{"compound": "orthorhombic Rh2Ni", "space_group": "Immm, No. 71", "method": "PET-OMAD-S (machine-learned potential)", "remark": "without LO-TO splitting", "top optical phonon [cm⁻¹]": 236}
{"compound": "Ga2TeS", "space_group": "R3m", "method": "MN12-SX", "calculated band gap [eV]": 1.40}
{"compound": "B1 aluminum nitride", "system": "+1.6% uniaxial strain along [111], other dimensions held", "method": "r2SCAN meta-GGA", "energy relative to the unstrained cell [meV/atom]": 4.569, "uniaxial stress, positive in tension [GPa]": 11.39}
{"compound": "rhombohedral cadmium metasilicate", "space_group": "R-3, No. 148", "method": "PBE0", "calculated smallest direct gap [eV]": 5.056, "measured": "CdSiO3 (P21/c): band gap 5.1 eV (powder, 10 K, synchrotron UV-VUV luminescence excitation edge)"}
{"compound": "orthorhombic YBi3O4Se2", "space_group": "Amm2, No. 38", "system": "-0.5% biaxial strain in the (001) plane", "method": "HSE12s", "calculated smallest direct gap [eV]": 2.612}
{"compound": "cubic dicobalt silicide", "space_group": "Fm-3m, No. 225", "system": "+2% biaxial strain in the (001) plane, other dimensions held", "method": "GGA-PBEsol", "calculated band gap [eV]": 0.00, "measured": "unstrained Co2Si (Pnma): band gap 0 eV (metallic, no gap)"}
{"compound": "Ga3Al2Bi2Sb3", "space_group": "C2", "method": "r2SCAN meta-GGA", "energy of formation [eV per atom]": -0.15}
{"compound": "SrCaMgPAs", "space_group": "Cmc21", "method": "HSE06 hybrid DFT", "calculated band gap [eV]": 1.83}
{"compound": "hexagonal YTlSSe", "space_group": "P-6m2, No. 187", "method": "DFT-LDA", "energy of formation [eV per atom]": -1.48}
{"compound": "hexagonal WMoS4", "space_group": "P-6m2, No. 187", "system": "-1% uniaxial strain along [11-20]", "method": "PET-OMAD-S+D3(BJ) (machine-learned potential)", "remark": "without LO-TO splitting", "top optical phonon [cm⁻¹]": 471}
{"compound": "rhombohedral Cd4BeSeTe4", "space_group": "R3m, No. 160", "method": "PET-OMat-S (machine-learned potential)", "energy of formation [eV per atom]": -0.42}
{"compound": "trigonal Ba3ZrSnPbO9", "space_group": "P3m1, No. 156", "method": "TASK", "mean electron mass [electron masses]": 0.36}
{"compound": "tetragonal CuGeP2", "space_group": "I-42d, No. 122", "system": "-1% biaxial strain in the (001) plane", "method": "r²SCAN+rVV10", "density of states within about 0.2 eV of the Fermi level [states/eV per atom]": 0.483}
{"compound": "cubic cesium lithium sulfate", "space_group": "F-43m, No. 216", "system": "on the lattice of CsLiSeO4", "method": "r²SCAN+D4", "static permittivity": 7.7}
{"compound": "Co2HfV", "space_group": "P4/mmm", "method": "HSE06 hybrid DFT", "calculated band gap [eV]": 0.00}
{"compound": "cubic Zr6RhNi", "space_group": "Pm-3, No. 200", "method": "r2SCAN meta-GGA", "density of states within about 0.2 eV of the Fermi level [states/eV per atom]": 1.138}
{"compound": "orthorhombic Ca4NBiTe", "space_group": "Cmcm, No. 63", "method": "r²SCAN+rVV10", "energy of formation [eV per atom]": -1.42}
{"compound": "trigonal BeCd2Te3", "space_group": "P3m1, No. 156", "system": "-2.4% biaxial strain in the (0001) plane", "method": "PBEsol+D3(BJ)", "volume [Å³ per atom]": 27.8}
{"compound": "rhombohedral Mg2RuGa3", "space_group": "R-3m, No. 166", "system": "-3% biaxial strain in the (0001) plane", "method": "SevenNet-l3i5 (machine-learned potential)", "lowest optical phonon at the zone centre (negative if imaginary) [cm⁻¹]": 40.58}
{"compound": "tetragonal Y6ZnGeN8", "space_group": "P-42m, No. 111", "method": "GGA-PBEsol", "hole mass (harmonic mean over directions) [m_e]": 1.646, "shear modulus (Hill average) [GPa]": 28.46, "Young's modulus (Hill average) [GPa]": 79.11, "elastic constant C11 [GPa]": 145.7, "elastic constant C12 [GPa]": 106.1}
{"compound": "monoclinic Ti2Zr2N3", "space_group": "C2/m, No. 12", "system": "on the lattice of Ti2V2N3", "method": "r2SCAN meta-GGA", "electron-phonon coupling constant λ": 0.457, "electrons' mean free path at 300 K [nm]": 6.342}
{"compound": "hexagonal barium zinc oxysulfide", "space_group": "P63mc, No. 186", "method": "r2SCAN meta-GGA", "lowest optical phonon at the zone centre (negative if imaginary) [cm⁻¹]": 50.19, "mean electronic relative permittivity": 4.580, "long-wavelength refractive index (mean over directions)": 2.140, "birefringence (extraordinary less ordinary index)": -0.202}
{"compound": "cubic Na3PTe4", "space_group": "I-43m, No. 217", "method": "TPSSh", "calculated band gap [eV]": 0.38}
{"compound": "rhombohedral Zr2SnN", "space_group": "R3m, No. 160", "system": "on the lattice of Ti2SnN", "method": "HSE06 hybrid DFT", "calculated band gap [eV]": 0.00}
{"compound": "orthorhombic Ca3Fe2O5", "space_group": "Immm, No. 71", "method": "WC", "calculated band gap [eV]": 0.00}
{"compound": "3R-molybdenum diselenide", "system": "-1.2% biaxial strain in the (0001) plane", "method": "r²SCAN+rVV10", "calculated band gap [eV]": 1.06, "measured": "MoSe2 (R3m): optical gap 1.54 eV (nanostructure, 1 layer, photoluminescence)"}
{"compound": "Ni3In2Se2 shandite", "system": "-2.25% biaxial strain in the (11-20) plane", "method": "vdW-DF-cx", "calculated band gap [eV]": 0.00}
{"compound": "TaMnIrAl", "space_group": "F-43m", "system": "+0.75% uniaxial strain along [111]", "method": "r²SCAN50", "calculated band gap [eV]": 3.51}
{"compound": "trigonal ZrTi2S3Se3", "space_group": "P3m1, No. 156", "method": "rVV10", "energy of formation [eV per atom]": -1.33}
{"compound": "D019 Mn3Ge", "system": "-0.75% uniaxial strain along [0001]", "method": "r2SCAN meta-GGA", "mean transverse strain [%]": 0.107}
{"compound": "aluminum arsenide", "system": "-0.75% biaxial strain in the (110) plane", "method": "GGA-PBEsol", "lowest optical phonon at the zone centre (negative if imaginary) [cm⁻¹]": 357.4, "mean lattice thermal conductivity at 300 K [W/(m K)]": 73.28, "mean lattice thermal conductivity at 300 K with a single isotope of each element [W/(m K)]": 73.28, "measured": "unstrained AlAs (F-43m): thermal conductivity 91 W/(m K) (300 K, handbook value)"}
{"compound": "triclinic SrCa3Pb2Sn2O12", "space_group": "P1, No. 1", "method": "GGA-PBEsol", "volume [Å³ per atom]": 13.2}